With PBEsol, we obtain for orthorhombic Ga3AlP4 [Pmm2, no. 25] a computed E_gap of 1.47 eV.

Calculations on orthorhombic Sr2IrPtC2 [Pmmm, no. 47] with PBEsol yield a computed E_gap of 0.00 eV.

Calculations on monoclinic VPb2I6 [C2/m, no. 12] with HSE06 yield a computed E_gap of 2.80 eV.

Calculations on hexagonal MoWSe2Te2 [P-6m2, no. 187] with HSE06 yield a computed E_gap of 0.96 eV.

Calculations on tetragonal Li2TlPO4 [I-42m, no. 121] (under uniaxial strain of -1.5% in the [100] direction, other dimensions fixed) with HSE06 yield a computed E_gap of 4.46 eV.

With LDA, we obtain for tetragonal Si3GeSn2 [I-4m2, no. 119] a computed E_gap of 0.20 eV.

With vdW-DF2, we obtain for tetragonal NbF4 [I4/mmm, no. 139] (-2% [100] uniaxial strain) a computed E_gap of 0.00 eV.

Calculations on tetragonal Al2BAs3 [I-4m2, no. 119] with r²SCANh yield a computed E_gap of 1.65 eV.

Calculations on tetragonal CdHg3Te4 [I-42m, no. 121] with HSE06 yield a computed E_gap of 0.28 eV.

Calculations on LiPbTeF [P4/nmm] (at 6 GPa) with HSE06 yield a computed E_gap of 1.58 eV.

Calculations on cubic Sr2ScRuO6 [Fm-3m, no. 225] (keeping the Ba2ScRuO6 lattice) with HSE06 yield a computed E_gap of 1.94 eV.

With HSE06, we obtain for rhombohedral CdHg2S2Se [R3m, no. 160] a computed E_gap of 0.63 eV.

With HSE06, we obtain for cubic IrPS [P2_13, no. 198] a computed E_gap of 2.86 eV.

As measured, unstrained CdGa2Se4 (I-4) has a band gap of 2.43 eV. With HSE06, we obtain for tetragonal CdGa2Se4 [P-42m, no. 111] (keeping the ZnGa2Se4 lattice) a computed E_gap of 2.16 eV.

Calculations on orthorhombic O [Cmcm, no. 63] (1.5 GPa) with HSE06+D3 yield a computed E_gap of 2.14 eV.

Calculations on hexagonal KCaSb [P6_3/mmc, no. 194] with LDA yield a computed E_gap of 0.20 eV.

With r²SCAN0, we obtain for trigonal Mg2Zn2S3Te [P3m1, no. 156] (2 GPa) a computed E_gap of 2.11 eV.

When Li3Bi (Fm-3m) is measured, the band gap is 0.7 eV (thermal gap). Calculations on cubic Li3Bi [Fm-3m, no. 225] with PBEsol0 yield a computed E_gap of 1.49 eV.

With HSE06, we obtain for trigonal BaMg2N2 [P-3m1, no. 164] (6 GPa) a computed E_gap of 1.88 eV.

Calculations on hexagonal ZnMoN2 [P6_3/mmc, no. 194] with PBEsol yield a computed E_gap of 0.24 eV.

With LDA, we obtain for rhombohedral In3GaP3Sb [R3m, no. 160] a computed E_gap of 0.00 eV.

With SCAN0, we obtain for Pb2Ti3O8 [C2/m] (+0.5% biaxial strain in the (010) plane) a computed E_gap of 3.96 eV.

Calculations on cubic TaRuBi [F-43m, no. 216] (keeping the TaRuSb lattice) with HSE03 yield a computed E_gap of 1.22 eV.

With HSE06, we obtain for monoclinic AgBS2 [C2/m, no. 12] a computed E_gap of 0.00 eV.